Simulation summary

## monoclinic TaSbO<sub>4</sub> (C2/c)
r2SCAN results
formation enthalpy: -2.30 eV atom⁻¹

## triclinic bismuth copper iodide (Bi<sub>2</sub>CuI<sub>7</sub>) (P1)
r2SCAN+rVV10 results
formation enthalpy: -0.40 eV atom⁻¹

## orthorhombic magnesium iron titanium oxide (MgFeTi<sub>4</sub>O<sub>10</sub>) (Amm2)
r2SCAN+U results
formation enthalpy: -3.06 eV atom⁻¹

## hexagonal NaTaW2Si6N12 (#193)
r2SCAN results
formation enthalpy: -1.15 eV atom⁻¹

## Ta3SbS6 (P6322)
r2SCAN results
formation enthalpy: -1.03 eV atom⁻¹

## YHfN2 (Pmmn)
r2SCAN results
formation enthalpy: -1.95 eV atom⁻¹

## tetragonal yttrium cobalt silicide (YCo<sub>2</sub>Si<sub>2</sub>) (I4/mmm)
r2SCAN results
formation enthalpy: -0.76 eV atom⁻¹

## monoclinic AuSi<sub>2</sub>P<sub>3</sub> (Cc)
HSEsol results
formation enthalpy: -0.18 eV atom⁻¹

## cubic bismuth niobium telluride (Bi<sub>2</sub>Nb<sub>3</sub>Te<sub>5</sub>) (I-43m)
rev-vdW-DF2 results
formation enthalpy: -0.33 eV atom⁻¹

## tetragonal BaLa<sub>2</sub>Mn<sub>3</sub>Sn<sub>3</sub> intermetallic (P4/nmm)
r2SCAN results
formation enthalpy: -0.56 eV atom⁻¹

## KBaHgSbO6 (I-4m2)
r2SCAN+rVV10 results
formation enthalpy: -1.50 eV atom⁻¹

## monoclinic Sn<sub>2</sub>SiS<sub>4</sub> (P2<sub>1</sub>/c)
r2SCAN+rVV10 results
formation enthalpy: -0.62 eV atom⁻¹

## orthorhombic magnesium silicon arsenide (Pna2<sub>1</sub>)
r2SCAN results
formation enthalpy: -0.42 eV atom⁻¹

## hexagonal Re<sub>6</sub>CN (P-6m2)
r2SCAN results
formation enthalpy: -0.09 eV atom⁻¹

## hexagonal W<sub>15</sub>Te<sub>6</sub>Se<sub>10</sub>S<sub>14</sub> (P-6)
HSE06+D3 results
formation enthalpy: -0.63 eV atom⁻¹

## tetragonal mercury zinc selenide (HgZn<sub>2</sub>Se<sub>3</sub>) (I-4m2)
r2SCAN+rVV10 results
formation enthalpy: -0.61 eV atom⁻¹

## hexagonal lanthanum iridium boride (LaIr<sub>3</sub>B<sub>2</sub>) (P6/mmm)
revTPSS results
formation enthalpy: -0.64 eV atom⁻¹

## rhombohedral lead titanate (R-3c)
r2SCAN results
formation enthalpy: -2.52 eV atom⁻¹
expt.: PbTiO3 (P4mm): formation enthalpy = -1191 kJ/mol (single crystal, 298 K, Knudsen effusion mass spectrometry with DSC heat capacities)

## tetragonal BaLa<sub>2</sub>MnSeS<sub>4</sub> (I4/mcm)
r2SCAN results
formation enthalpy: -2.19 eV atom⁻¹

## monoclinic (OF<sub>2</sub>)(PF<sub>5</sub>) (Pm)
r2SCAN+rVV10 results
formation enthalpy: -1.88 eV atom⁻¹

## K2Cd2W2Te4Br3Cl3 (R3)
r2SCAN+rVV10 results
formation enthalpy: -1.00 eV atom⁻¹

## cubic ordered GaAs<sub>0.75</sub>P<sub>0.25</sub> (P-43m)
r2SCAN results
formation enthalpy: -0.47 eV atom⁻¹

## orthorhombic iron oxyfluoride (Pmn2<sub>1</sub>)
r2SCAN results
formation enthalpy: -2.11 eV atom⁻¹

## rhombohedral hafnium vanadium nitride (Hf<sub>6</sub>VN<sub>7</sub>) (R-3)
r2SCAN results
formation enthalpy: -1.80 eV atom⁻¹